With MACE-MPA-0 (machine-learned potential), we obtain for tetragonal Au5GaSb (P4/mmm, no. 123) a mean atomic volume of 19.6 Å3/atom.

Calculations on rhombohedral BaPdBi2O6 (R3, no. 146) with GGA-PBEsol yield a mean atomic volume of 16.1 Å3/atom.

With HSE12+SOC, we obtain for hexagonal Pt2Ge (P6_3/mmc, no. 194) a mean atomic volume of 15.4 Å3/atom.

With PET-MAD-S 1.6+D3(BJ) (machine-learned potential), we obtain for cubic Na2TeBr6 (Fm-3m, no. 225) a mean atomic volume of 31.9 Å3/atom.

Calculations on tetragonal SrMoO4 with PET-MAD-S 1.6 (machine-learned potential) yield a mean atomic volume of 14.6 Å3/atom. In the lab, SrMoO4 (I41/a) shows a volume of 14.59 Å³/atom (diffraction).

Calculations on tetragonal ScIn5N6 (P-4m2, no. 115) with PET-OMat-S (machine-learned potential) yield a mean atomic volume of 15.9 Å3/atom.

With r²SCAN, we obtain for hexagonal SrLiBi (P-6m2, no. 187) a mean atomic volume of 30.4 Å3/atom.

With r²SCAN, we obtain for orthorhombic Co2CuAl (Fmmm, no. 69) a mean atomic volume of 11.8 Å3/atom.

With GGA-PBEsol, we obtain for triclinic TaP2 (P-1, no. 2) a mean atomic volume of 15.6 Å3/atom.

Calculations on trigonal NaGeAs (P3m1, no. 156) with GGA-PBEsol yield a mean atomic volume of 23.4 Å3/atom.

With PET-OMat-S (machine-learned potential), we obtain for monoclinic NaGaAs (C2/m, no. 12) ((001) plane strained biaxially by -1%) a mean atomic volume of 23.8 Å3/atom.

With GGA-PBEsol, we obtain for orthorhombic WRh (Pmma, no. 51) ((010) plane strained biaxially by -1.2%) a mean atomic volume of 14.2 Å3/atom.

Calculations on tetragonal Ag2CdSiTe4 (I-42m, no. 121) with DFT-LDA yield a mean atomic volume of 30.1 Å3/atom.

With GGA-PBEsol, we obtain for Mg2Hg4SeS5 (Cm) a mean atomic volume of 24.9 Å3/atom.

With PET-OMat-S (machine-learned potential), we obtain for orthorhombic InGa2BP3Sb (Amm2, no. 38) a mean atomic volume of 21.6 Å3/atom.

With GGA-PBEsol, we obtain for orthorhombic Cd4BeSe2Te3 (Imm2, no. 44) a mean atomic volume of 29.1 Å3/atom.

Calculations on monoclinic MgBi2O4 (C2/m, no. 12) with r²SCAN yield a mean atomic volume of 15.0 Å3/atom.

Calculations on Na3LiSe2 (P-4m2) with GGA-PBEsol yield a mean atomic volume of 24.0 Å3/atom.

With rev-vdW-DF2, we obtain for rock-salt TaC (Fm-3m, no. 225) ((110) plane strained biaxially by -1.6%) a mean atomic volume of 10.8 Å3/atom. As measured, unstrained TaC (Fm-3m) has a volume of 11.04 Å³/atom (diffraction).

Calculations on orthorhombic Nb3Ga (Pmmn, no. 59) with GGA-PBEsol yield a mean atomic volume of 16.9 Å3/atom. Experimentally, Nb3Ga (Pm-3n) has a volume of 17.21 Å³/atom (diffraction).

With r²SCAN, we obtain for cubic Pt7Au (Fm-3m, no. 225) a mean atomic volume of 15.5 Å3/atom.

With r²SCAN+D3(BJ)-ATM, we obtain for rhombohedral BaMg2As2O8 (R-3, no. 148) a mean atomic volume of 12.8 Å3/atom.

Calculations on tetragonal Zr4Ta4ZnAu3 (I4mm, no. 107) with r²SCAN+D3(BJ)-ATM yield a mean atomic volume of 18.8 Å3/atom.

Calculations on monoclinic Y6In2GaP3 (C2/m, no. 12) with PET-OMat-S (machine-learned potential) yield a mean atomic volume of 25.7 Å3/atom.